Simulation summary

When orthorhombic ZnF2 (zinc(II) fluoride) [Pbcn] is calculated with r²SCAN, the volume per atom is 11 Å³ per atom. Measurements on ZnF2 (P42/mnm) find a volume of 11.55 Å³/atom (diffraction).
We ran r²SCAN+U on a chemically disordered alloy of GdV0.75Fe0.25O3 [Pnma] and found that its volume per atom is 12 Å³ per atom.